First-principles data

* La5Bi3 (P63/mcm): r2SCAN+rVV10 average volume per atom 34.0 Å^3/atom
* monoclinic ScZrTe4 (P2/m, no. 10): r2SCAN+D4 average volume per atom 30.9 Å^3/atom
* trigonal CaCd2P2 (P-3m1, no. 164): r2SCAN+rVV10 average volume per atom 22.1 Å^3/atom [lab value: volume 22.28 Å³/atom (diffraction)]
* T2-MgAl2C2 (P-3m1, no. 164): r²SCAN average volume per atom 11.4 Å^3/atom [lab value: volume 11.49 Å³/atom (298 K, diffraction)]